CuTa2V3 (R-3m, rhombohedral) was studied in GGA-PBEsol, where its average DOS within approximately ±0.4 eV of the Fermi level equals 1.132 states/eV per atom.

Within GAM, Ta substituting for Nb (next to 6 Nb and 2 Ti) in TiNb8 (I4/mmm) (1 in 24) is found to have an average DOS within approximately ±0.4 eV of the Fermi level of 1.526 states/eV per atom.

Within GGA-PBEsol, Cl2Fe2O4Sr3 (I4/mmm, tetragonal) is found to have an average DOS within approximately ±0.4 eV of the Fermi level of 0.377 states/eV per atom, a spin polarization around the Fermi energy of -67.11 % and a max. atomic spin moment ms of 2.760 Bohr magnetons. Experimentally, Cl2Fe2O4Sr3 (I4/mmm) has an ordered moment of 2.82 μB (for Fe).

Within LDA, Mo_Ti in delta′-NTi2 (1-in-20 replacement) is found to have an average DOS within approximately ±0.4 eV of the Fermi level of 0.526 states/eV per atom.

Within HSE, V_Al⁰ (next to 4 Pt) in Al3CuPt2 (P-4m2, tetragonal) (24 atoms/cell) is found to have an average DOS within approximately ±0.4 eV of the Fermi level of 0.328 states/eV per atom.

Within HISS, Mg_Ba⁰ in AgBaGaMg (R3m, rhombohedral) (32 atoms/cell) is found to have an average DOS within approximately ±0.4 eV of the Fermi level of 0.401 states/eV per atom.

V_Si⁰ (site 4 of 5) in GeSi7Ti6Zr2 (Cm, monoclinic) (32 atoms/cell) was studied in GGA-PBEsol, where its average DOS within approximately ±0.4 eV of the Fermi level equals 0.519 states/eV per atom.

Within SG4, Ca_Sr in BaGeRhSr (R3m, rhombohedral) (1-in-7 replacement) is found to have an average DOS within approximately ±0.4 eV of the Fermi level of 0.915 states/eV per atom.

Within r2SCAN+D3(BJ), Ge_Au in auricupride (AuCu3) (1-in-8 replacement) is found to have an average DOS within approximately ±0.4 eV of the Fermi level of 0.283 states/eV per atom.

Within r2SCAN+rVV10, Hg substituting for Al (site 1 of 2) in D022 TiAl3 (I4/mmm) (1 in 27) is found to have an average DOS within approximately ±0.4 eV of the Fermi level of 0.453 states/eV per atom.

Within r²SCAN, Mn_Hf in HfPTi (P31m, trigonal) (1-in-9 replacement) is found to have an average DOS within approximately ±0.4 eV of the Fermi level of 0.670 states/eV per atom, a spin polarization around the Fermi energy of 4.08 %, a net spin magnetisation per cell of 4.666 Bohr magnetons and a max. atomic spin moment ms of 3.876 Bohr magnetons.

Mg3Y3PtCuZn (P3) was studied in r²SCAN, where its average DOS within approximately ±0.4 eV of the Fermi level equals 0.737 states/eV per atom.

V_Mg⁰ in Ag2Ca3Mg (P4/mmm, tetragonal) (24 atoms/cell) was studied in HSE, where its average DOS within approximately ±0.4 eV of the Fermi level equals 0.581 states/eV per atom.

Cu_Sc⁰ (next to 2 Cu) in Cu2Sc5 (C2/c, monoclinic) (28 atoms/cell) was studied in HSE, where its average DOS within approximately ±0.4 eV of the Fermi level equals 0.610 states/eV per atom.

AlCo16Ir4Ti3 (P-43m, cubic) was studied in revTPSS (remark: doubtful), where its average DOS within approximately ±0.4 eV of the Fermi level equals 1.155 states/eV per atom, its spin polarization around the Fermi energy equals -57.49 % and its max. atomic spin moment ms equals 1.593 Bohr magnetons.

Se_W⁰ (next to 4 S and 2 Se) in NbS2Se6W3 (Imm2, orthorhombic) (24 atoms/cell) was studied in GFN1-xTB (tight binding), where its average DOS within approximately ±0.4 eV of the Fermi level equals 0.339 states/eV per atom.

Within HSE, Nb2S5Se3W2 (P1, triclinic) is found to have an average DOS within approximately ±0.4 eV of the Fermi level of 0.283 states/eV per atom.

Within HSE, Cd substituting for Ag in BaPdAg (P-6m2) (1 in 12) is found to have an average DOS within approximately ±0.4 eV of the Fermi level of 0.314 states/eV per atom.

Within HISS+SOC, AlN2Ti (I-42d, tetragonal) is found to have an average DOS within approximately ±0.4 eV of the Fermi level of 0.364 states/eV per atom.

Within GGA-PBEsol, Ga2La2Zn (C2/m, monoclinic) is found to have an average DOS within approximately ±0.4 eV of the Fermi level of 0.710 states/eV per atom.

Within r²SCAN, V_Ti⁰ (17-fold site) in NSi3Ti5 (P6_3/mcm, hexagonal) (36 atoms/cell) is found to have an average DOS within approximately ±0.4 eV of the Fermi level of 0.540 states/eV per atom.

A neutral Ti-on-Al antisite in Ti3Cu2Al (P4/mmm) (24-atom cell) was studied in TPSS, where its average DOS within approximately ±0.4 eV of the Fermi level equals 1.151 states/eV per atom.

Within optPBE-vdW, a neutral Se interstitial in CaLa3Se4 (Cmmm) (32-atom cell) is found to have an average DOS within approximately ±0.4 eV of the Fermi level of 0.489 states/eV per atom.

Ta_Sb in enargite-type Cu3S4Sb (1-in-4 replacement) was studied in HSE, where its average DOS within approximately ±0.4 eV of the Fermi level equals 0.013 states/eV per atom.